DFT results

Q: What does GW (G0W0 from PBE) give for tetragonal perovskite lead(II) titanate (+1.6% [001] uniaxial strain)?
A: The computed smallest direct gap is 4.491 eV.

Task: estimate the DFT-HSE06 result for Al₅P₃As₂ (R3m).
Answer: computed smallest direct gap 3.053 eV

Task: estimate the HSE06@PBE result for Cd₃SeTe₂ (P3m1) (under 6 GPa pressure).
Answer: computed smallest direct gap 1.216 eV

Q: What does PBE+rVV10L give for barium indium niobate (P4/mmm) ((001) plane strained biaxially by +3%)?
A: The computed smallest direct gap is 1.335 eV.

Q: What does DFT-PBE give for SnSi₄ (Cm) ((010) plane strained biaxially by +1%)?
A: The computed smallest direct gap is 0.483 eV.

As measured, InGaP2 (R3m) has a band gap of 1.85 eV (CuPt-ordered, 298 K, ordered alloy, smallest gap observed).
Q: What does DFT-r2SCAN give for CuPt-ordered InGaP2 (R3m)?
A: The computed smallest direct gap is 1.124 eV.

Q: What does PBE0@PBE give for CdZnTe₂ (P4̄m2) ((110) plane strained biaxially by +1.2%)?
A: The computed smallest direct gap is 2.297 eV.

Task: estimate the DFT-PBEsol result for Cd₈S₃Se₅ (R3m).
Answer: computed smallest direct gap 0.520 eV

As measured, unstrained SnSe2 (CdI2 type, P-3m1) has a smallest direct gap of 1.62 eV (single crystal, 300 K, forbidden direct transitions, optical absorption edge).
Task: estimate the GW (G0W0 from PBE) result for 1T-stannic selenide ([11̄00] axis strained by +3%, remaining dimensions unchanged).
Answer: computed smallest direct gap 1.007 eV

Q: What does DFT-PBEsol give for ilmenite-type manganese metastannate (R3̄) ([11̄00] axis strained by +1.5%, remaining dimensions unchanged) (remark: doubtful: the gap is so narrow that the bands may be crossed or inverted)?
A: The computed smallest direct gap is 0.114 eV.

Q: What does B3LYP give for potassium aluminium tetrafluoride (I4̄m2) (in the KGaF₄ lattice)?
A: The computed smallest direct gap is 9.008 eV.

Experiment gives BP (F-43m) a smallest direct gap of 4.25 eV (film, photo- and electroreflectance).
Task: estimate the revPBE+D3(BJ) result for zinc-blende BP (F-43m) (+2.4% biaxial strain in the (110) plane, other dimensions held).
Answer: computed smallest direct gap 3.047 eV

Task: estimate the HSE06@PBE result for In₂SeS (Pmn2₁).
Answer: computed smallest direct gap 1.930 eV

Q: What does DFT-PBEsol give for KLi₆BiO₆ (R3̄m) (+1.5% [11̄00] uniaxial strain)?
A: The computed smallest direct gap is 1.509 eV.

Task: estimate the HSE03 result for Sb₂Se₂Te (R3̄m).
Answer: computed smallest direct gap 0.429 eV

Q: What does DFT-HSE06 give for tetragonal BIT (relaxed from I4/mmm)?
A: The computed smallest direct gap is 3.449 eV.